Calculated properties

crystal  symmetry  system  method  remark  magnetic moment per atom [μB/atom]  lab value
NiAs-type CrSb  -  -  WC  -  1.30  -
PtFe  -  (110) thin film, about 8 Å thick, with Ni for the outermost Fe  DFT-PBEsol  -  1.12  -
CrF2  P21/c  (001) surface, 7.1 Å film  DFT-PBE  -  1.33  -
Ni3CoB2(110) slab  Fmm2, orthorhombic  5.4 Å film  DFT-PBEsol  -  0.15  -
L12 PdFe3(111) slab  Pm-3m, cubic  4.3 Å film  DFT-PBEsol  -  2.25  -
L21 Co2FeGe  -  -  DFT-PBE  -  1.35  saturation moment per atom = 1.385 μB (full-Heusler)
NiMnSeTe(11-20) slab  P3m1, trigonal  5.8 Å film  DFT (r2SCAN)  doubtful  0.66  -
ZnMnTe2(001) slab  Pnnm, orthorhombic  6.3 Å film  DFT (LDA)  -  0.80  -
CuZnCdMgO4  Pm, monoclinic  -  hybrid DFT (HSE06)  -  0.12  -
Mn2BaP2  -  (101) thin film, about 11 Å thick  DFT-PBEsol  -  0.74  -
L11 PtCo(11-20) slab  -  6.7 Å film  DFT-PBEsol  -  1.15  -
As2FeAlO6  R3m  -  PBEsol0  -  0.50  -
2H-VS2  -  -  LDA (VWN)  -  0.00  -
PtNi2  I4/mmm  (110) surface, 7.5 Å film  DFT-PBEsol  -  0.54  -
Fe2Co  Cmme  (110) surface, 4.6 Å film  DFT-PBE  -  2.41  -
VGeSn  Fdd2  (010) surface, 11.2 Å film  DFT-PBEsol  -  0.23  -